How well do first-principles methods describe C2N2Se (Pbca)?

### Volume
| source | value | notes |
|---|---|---|
| r²SCAN+D3(BJ) | 18.17 Å³/atom | calculated |
| rVV10 | 18.24 Å³/atom | calculated |
| measured | 20.38 Å³/atom | diffraction |
| measured | 18.94 Å³/atom | 200 K, diffraction |